Calculated properties

antifluorite Na2S (space group Fm-3m), +2% biaxial strain in the (001) plane, other dimensions held | HSE06@PBE | calculated band gap: 3.33 eV
ordered ZnS₀.₅Te₀.₅ (space group P-4m2, No. 115), +1.5% biaxial strain in the (001) plane | HSEsol | calculated band gap: 1.83 eV [experiment: unstrained ZnS0.5Te0.5 (alloy): band gap 2.36 eV]
rhombohedral Al₄C₃ (space group R-3m, No. 166), at 8 GPa | r2SCAN | calculated band gap: 1.68 eV [experiment: Al4C3 (R-3m) at ambient pressure: band gap 3.0 eV (approximate value)]
AlHO₂ (space group Pmn2₁, No. 31), +3% biaxial strain in the (001) plane | r²SCAN+rVV10 | calculated band gap: 6.21 eV
Ag₂Si₂Sr (space group I4/mmm, No. 139) | rev-vdW-DF2 | calculated band gap: 0.00 eV
AlIn₂N₃ (space group P-3m1, No. 164), +2.4% uniaxial strain along [0001] | PBEsol | calculated band gap: 0.89 eV
TaTiGe2Si2 (space group F222), on the lattice of HfTiGe2Si2 | PBE | calculated band gap: 0.00 eV
cubic F₂Sr, at 10 GPa | HSE06+D3(BJ) | calculated band gap: 9.81 eV
cassiterite (O₂Sn), -1% biaxial strain in the (001) plane | PBEsol | calculated band gap: 1.01 eV [experiment: O2Sn (P42/mnm): band gap 3.7 eV (n-type)]
C₂HfSi (space group P3m1, No. 156), -2.4% uniaxial strain along [1-100] | LDA (VWN) | calculated band gap: 1.00 eV
rock-salt PbTe, +1.5% biaxial strain in the (001) plane | PBE | calculated band gap: 0.82 eV [experiment: unstrained PbTe (rock salt, Fm-3m): band gap 0.19 eV (4 K, earlier experiment)]
KTaO3 (space group Pm-3m), -1.5% uniaxial strain along [001] | GW (G0W0 from PBE) | calculated band gap: 3.24 eV [experiment: unstrained KTaO3 (Pm-3m): band gap 3.4 eV]